Formula  Symmetry  measured  Method  Average volume per atom [Å³/atom]
Na2TlBr5  Cmcm  -  r²SCAN+rVV10  33.4
orthorhombic Cr₃NiB₃  Cmcm, No. 63  -  DFT-r2SCAN  8.8
VIBr3  Pmn21  -  r²SCAN+U+rVV10  35.6
heidornite (Na₂Ca₃B₅O₈(SO₄)₂(OH)₂Cl)  -  volume = 11.37 Å³/atom (diffraction)  DFT-r2SCAN  11.2
orthorhombic AuRhSnS₃  Cmcm, No. 63  -  DFT-r2SCAN  20.4
trigonal MnNpTiO₆  P3̄1c, No. 163  -  r²SCAN+U  12.3
rhombohedral CmTlPo₂  R3̄m, No. 166  -  r²SCAN+rVV10  37.2
hexagonal Mo₂GaC  P6̄m2, No. 187  -  DFT-r2SCAN  13.0
tetragonal Ho₄NiB₁₄  P4/mnc, No. 128  volume = 10.20 Å³/atom (300 K, diffraction)  DFT-r2SCAN  10.1
monoclinic Ba₂PtRhO₆  C2/m, No. 12  -  DFT-r2SCAN  13.9
orthorhombic Ba₈As₂P₃  Cmmm, No. 65  -  r²SCAN+rVV10  36.9
monoclinic Ba₂Nd₂Co₄O₁₁  P2/m, No. 10  Ba2Nd2Co4O11 (Pmmm): volume = 12.16 Å³/atom (diffraction)  r²SCAN+U  12.5
tetragonal Y₃HfRu₄  P4/mmm, No. 123  -  DFT-r2SCAN  18.8
tetragonal BaMg₂PtAu  I4mm, No. 107  -  DFT-r2SCAN  23.9
Ho2InGe2  P4/mbm  volume = 21.81 Å³/atom (120 K, diffraction)  DFT-r2SCAN  22.3
NaGdCr2O8  I-4m2  -  DFT-r2SCAN  13.5
tetragonal MgBeTe₂  P4̄m2, No. 115  -  r²SCAN+rVV10  27.6
rhombohedral BaSr₃Pt₈  R3m, No. 160  -  DFT-r2SCAN  20.3
monoclinic Be(NH₃)₂Cl₂  P2₁/c, No. 14  -  r²SCAN+rVV10  11.1
Sr2RhAgN  P4/mmm  -  DFT-r2SCAN  22.2
orthorhombic Sc₂CoPdGa₄  Amm2, No. 38  -  DFT-r2SCAN  16.1
monoclinic BaZrSiO₅  C2/c, No. 15  -  DFT-r2SCAN  14.4
Ti12AuIn3  P4/mmm  -  DFT-r2SCAN  18.3
orthorhombic B₃N₃H₁₂  Pbcm, No. 57  volume = 8.30 Å³/atom (180 K, diffraction)  r²SCAN+rVV10  7.8
monoclinic C₅H₆N₂OSe  P2₁/c, No. 14  volume = 10.35 Å³/atom (120 K, diffraction)  r²SCAN+rVV10  10.0
orthorhombic IrSbTe  Pca2₁, No. 29  -  DFT-r2SCAN  22.4
monoclinic CsRbAuAs  P2₁/m, No. 11  -  r²SCAN+rVV10  33.7
orthorhombic Ag₂GeSiSe₄  Pmn2₁, No. 31  -  r²SCAN+rVV10  24.5
rhombohedral Ni₂PdPtTe₆  R3, No. 146  -  DFT-r2SCAN  23.3
orthorhombic Ba₂InAlSe₅  Cmc2₁, No. 36  -  r²SCAN+rVV10  28.5
tetragonal Zr₂MnIr₃Si₄  P4̄m2, No. 115  -  DFT-r2SCAN  15.6
orthorhombic Ti₃MnN  Cmcm, No. 63  -  DFT-r2SCAN  13.7